First-principles data

NbMoSe4 in Pmma, #51 / HSE06+D3(BJ) / atomic volume: 19 Å3/atom
NbWS2Se2 in Cm, #8 / HSE06+D3(BJ) / density of states within about 0.4 eV of the Fermi energy: 0.289 states/eV per atom
Bi2O2Se in I4/mmm / r2SCAN+rVV10 / calculated maximum gap around the Fermi energy: 0.864 eV / calculated energy gap between occupied and unoccupied states: 0.864 eV
VIr3 in Pm-3m / MACE-MPA-0 (machine-learned potential) / atomic volume: 14 Å3/atom [observed: volume 13.83 Å³/atom (diffraction)]